As measured, Co (Fm-3m) has a C12 of 160 GPa (298 K), a C44 of 92 GPa (298 K) and a Poisson's ratio of 0.337 (β (fcc), 298 K). As measured, Co (P63/mmc) has a longitudinal speed of sound of 5.73 km/s (polycrystal) and a transverse speed of sound of 3.1 km/s (293 K). As measured, Co (cubic close-packed (fcc), nanocrystalline, Fm-3m) has an ordered moment of 1.8 μB (film, 21.6 nm, for Co, 300 K, SQUID magnetometry).
Q: What does DFT (PBE) give for Co (Fm-3m)?
A: The elastic stiffness constant C12 is 174.6 GPa, the elastic stiffness constant C44 is 148.2 GPa, the maximum site-projected spin moment is 1.746 μB, the isotropic Poisson ratio (VRH) is 0.292, the longitudinal sound speed in the polycrystalline material is 6.321 km s⁻¹ and the transverse acoustic velocity v_T in polycrystalline form is 3.429 km s⁻¹.

Experiment gives Fe (Fm-3m) a C12 of 122 GPa (γ (fcc), single crystal, 1428 K, adiabatic, approximate), a C44 of 77 GPa (γ (fcc), single crystal, 1428 K, adiabatic, approximate) and an ordered moment of 0.7 μB (γ, for Fe, neutron diffraction).
Task: estimate the DFT (PBE) result for fcc Fe (Fm-3m) (remark: not the ground state).
Answer: elastic stiffness constant C12 147.7 GPa, elastic stiffness constant C44 181.3 GPa and maximum site-projected spin moment 1.043 μB

Q: What does DFT (PBEsol) give for Ru3Ag (Pm-3m)?
A: The elastic stiffness constant C12 is 203.1 GPa, the elastic stiffness constant C44 is 144.0 GPa, the maximum site-projected spin moment is 0.480 μB, the isotropic Poisson ratio (VRH) is 0.302, the longitudinal sound speed in the polycrystalline material is 5.928 km s⁻¹ and the transverse acoustic velocity v_T in polycrystalline form is 3.155 km s⁻¹.

In the lab, Ni (Fm-3m) shows a C12 of 152 GPa (single crystal, 293 K, adiabatic), a C44 of 123.5 GPa (fcc, single crystal, 300 K), an ordered moment of 0.62 μB (for Ni, neutron scattering), a Poisson's ratio of 0.312 (fcc), a longitudinal speed of sound of 5600 m/s (298 K) and a transverse speed of sound of 3 km/s (approximate).
Task: estimate the r2SCAN meta-GGA result for Ni (Fm-3m).
Answer: elastic stiffness constant C12 173.7 GPa, elastic stiffness constant C44 147.8 GPa, maximum site-projected spin moment 0.797 μB, isotropic Poisson ratio (VRH) 0.287, longitudinal sound speed in the polycrystalline material 6.282 km s⁻¹ and transverse acoustic velocity v_T in polycrystalline form 3.433 km s⁻¹